At the DFT (PBEsol) level, α-tellurium dioxide shows a static dielectric constant ε0 of 26.3. Measurements on TeO2 (P41212) find a static permittivity of 23.4 (single crystal, 298 K).
According to r²SCAN+D3, with HSE06's ε∞, CuSO4 [Pnma] has a static dielectric constant ε0 of 7.1. As measured, it has a static permittivity of 10.3 (298 K).
According to PBE+D3, montebrasite (LiAl(PO₄)(OH)) has a static dielectric constant ε0 of 7.3.
According to r²SCAN+rVV10, Ba2ZnSi2O7 [C2/c] has a static dielectric constant ε0 of 8.7. Experiment gives it a static permittivity of 7.5 (ceramic, microwave frequency).
At the r²SCAN0 level, BaLa₂ZnO₅ [I4/mcm] shows a static dielectric constant ε0 of 27.9. Measurements on it find a static permittivity of 20.3 (ceramic, microwave frequency).
According to r²SCAN+D3, NdScO3 [Pnma] has a static dielectric constant ε0 of 23.1. As measured, it has a static permittivity of 24.6 (capacitance at room temperature).
According to r²SCAN+D3, stibnite antimony trisulfide has a static dielectric constant ε0 of 68.1. Experimentally, it has a static permittivity of 15 (in the basal plane).
According to BLYP, chalcopyrite silver gallium sulfide has a static dielectric constant ε0 of 11.6. In the lab, it shows a static permittivity of 8.41 (average over crystal directions).
At the PBE+U level, MgFe2O4 [Imma] shows a static dielectric constant ε0 of 16.7. In the lab, MgFe2O4 (Fd-3m) shows a static permittivity of 9.66 (ceramic, at 6.6 cm wavelength, sintered 1200 C, quenched).
According to revPBE+D3, calcite (calcium carbonate) has a static dielectric constant ε0 of 8.8. When it is measured, the static permittivity is 8.2 (293 K).
According to HSE06+D3, NdPO4 [P21/c] has a static dielectric constant ε0 of 10.4. In the lab, NdPO4 (P21/c) shows a static permittivity of 10.3 (ceramic, microwave frequency).
According to PBE0, LiFePO4 [Pnma] has a static dielectric constant ε0 of 8.7.
At the B3LYP level, Na₂WO₄ (sodium tungstate) [Fd-3m] shows a static dielectric constant ε0 of 6.2. In experiments on it, the static permittivity is 5.6 (powder, microwave dielectric measurement at 13.1 GHz).
At the revPBE+D3 level, chlorargyrite (silver chloride) shows a static dielectric constant ε0 of 11.1. In the lab, it shows a static permittivity of 12.3 (rock salt (B1), at 1 MHz).
According to DFT (PBEsol), rock salt barium selenide [Fm-3m] has a static dielectric constant ε0 of 13.8. Experiment gives it a static permittivity of 10.7.
According to DFT-LDA, orthorhombic Sb2Se3 [Pnma] has a static dielectric constant ε0 of 87.6. Measurements on it find a static permittivity of 110 (approximate, at 10 GHz).